Computed values

At the PBE0 level, chalcopyrite CuGaTe2 (space group I-42d) shows an average volume per atom of 27.6 Å³/atom. At the DFT (PBE) level, AlN (space group F-43m) shows an average volume per atom of 10.7 Å³/atom. In experiments on AlN (P63mc), the volume is 10.43 Å³/atom (diffraction). According to OFR2, 1T-ZrSe2 has an average volume per atom of 25.5 Å³/atom. At the PET-MAD (a learned potential that was trained on r²SCAN), at its own relaxed structure and not DFT's level, hexagonal Laves phase ZrAl2 shows an average volume per atom of 17.4 Å³/atom. At the MACE-MPA-0 (a learned potential that was trained on PBE), at its own relaxed structure and not DFT's level, η-AuSn4 (space group Ccce, No. 68) shows an average volume per atom of 26.2 Å³/atom. When AuSn4 (Aea2) is measured, the volume is 24.84 Å³/atom (diffraction). According to HSEsol, CoBr2 (space group P-3m1) has an average volume per atom of 25.5 Å³/atom. According to PBE0, tephroite (Mn2SiO4) has an average volume per atom of 11.6 Å³/atom. In the lab, it shows a volume of 11.62 Å³/atom (diffraction). At the B3LYP level, sigma-phase Ta2Al shows an average volume per atom of 17.4 Å³/atom. At the r2SCAN meta-GGA level, orthorhombic CsPbBr3 shows an average volume per atom of 40.6 Å³/atom. In the lab, it shows a volume of 39.66 Å³/atom (293 K, diffraction). At the r2SCAN meta-GGA level, Mo1 O7 Te1 Zn2 (space group P2_1, No. 4) shows an average volume per atom of 14.2 Å³/atom. As measured, it has a volume of 14.14 Å³/atom (293 K, diffraction). At the B3LYP level, Co1 O6 Ta2 (space group P4_2/mnm, No. 136) shows an average volume per atom of 11.7 Å³/atom. In the lab, it shows a volume of 11.43 Å³/atom (diffraction). At the PET-OMat (a learned potential that was trained on PBE), at its own relaxed structure and not DFT's level, orthorhombic EuF3 shows an average volume per atom of 13.7 Å³/atom. In the lab, it shows a volume of 12.74 Å³/atom (diffraction).